Calculated properties

rhombohedral CdHgSTe (R3m, #160), under biaxial strain of +3% in the (0001) plane by DFT-PBE → mean atomic volume 32.6 Å^3/atom
trigonal Hg3S2Se (P3m1, #156), at a pressure of 4 GPa by DFT-PBE → mean atomic volume 26.1 Å^3/atom
hexagonal Na6SiO (P-6m2, #187) by DFT-PBE → mean atomic volume 22.8 Å^3/atom
rhombohedral NiFe (R-3m, #166) by revPBE → mean atomic volume 11.7 Å^3/atom; vs measured: NiFe (P4/mmm): volume 11.49 Å³/atom (diffraction)
GaTaCGe (P3m1), -1% biaxial strain in the (0001) plane by DFT-PBE → mean atomic volume 17.3 Å^3/atom
tetragonal MoFeAl (I4mm, #107) by RPBE → mean atomic volume 13.5 Å^3/atom
cubic W6PtAl (Pm-3, #200), under biaxial strain of +0.5% in the (001) plane by PET-OMAD-S (machine-learned potential) → mean atomic volume 15.5 Å^3/atom
tetragonal CsAgO (I4/mmm, #139), +1.5% uniaxial strain parallel to [100] by CHGNet 0.3.0 (machine-learned potential) → mean atomic volume 28.4 Å^3/atom; vs measured: unstrained CsAgO (I4/mmm): volume 26.96 Å³/atom (diffraction)
Fe3Ni3C2 (C2), -1.5% uniaxial strain along [001] by PET-OMat-S (machine-learned potential) → mean atomic volume 9.8 Å^3/atom
MgZn2In2O6 (R3m), +2.4% biaxial strain in the (0001) plane by DFT-PBE → mean atomic volume 13.7 Å^3/atom
B3 AlP by PET-OMat-S+D3(BJ) (machine-learned potential) → mean atomic volume 20.3 Å^3/atom
Cs2PdF6 (Fm-3m) by PET-OMAD-S (machine-learned potential) → mean atomic volume 20.1 Å^3/atom; vs measured: volume 20.25 Å³/atom (diffraction)